Computed values

With r2SCAN+rVV10, we obtain for AlS (Pnnm) a net spin moment of 0.00 μB/atom. With r2SCAN meta-GGA, we obtain for Li2PdCuH (P4/mmm) a net spin moment of 0.00 μB/atom. Calculations on Ni2MnIn (Fm-3m) with DFT (PBE) yield a net spin moment of 1.07 μB/atom. Experiment gives Ni2MnIn (Fm-3m) a saturation moment per atom of 1.143 μB (low-temperature magnetization). With r2SCAN meta-GGA, we obtain for SrVO2(PO4) (C2, #5) a net spin moment of 0.00 μB/atom. With r2SCAN meta-GGA, we obtain for BaIn (Cmcm, #63) a net spin moment of 0.00 μB/atom. With r2SCAN meta-GGA, we obtain for SrMgZn4P4 (P21/m) a net spin moment of 0.00 μB/atom. With r2SCAN+rVV10, we obtain for K8(BO3)2(O2) (C2/m, #12) a net spin moment of 0.00 μB/atom. With r2SCAN+rVV10, we obtain for TiSnF6 (R-3) a net spin moment of 0.00 μB/atom. Calculations on Pt2Be (I4/mmm, #139) with DFT (PBEsol) yield a net spin moment of 0.00 μB/atom. Calculations on NiSiSe (Pca2_1, #29) with r2SCAN+rVV10 yield a net spin moment of 0.00 μB/atom. Calculations on Li3Au3GeBi2 (Imm2) with r2SCAN meta-GGA yield a net spin moment of 0.00 μB/atom. With r2SCAN meta-GGA, we obtain for marcasite-type nickel diarsenide a net spin moment of 0.00 μB/atom.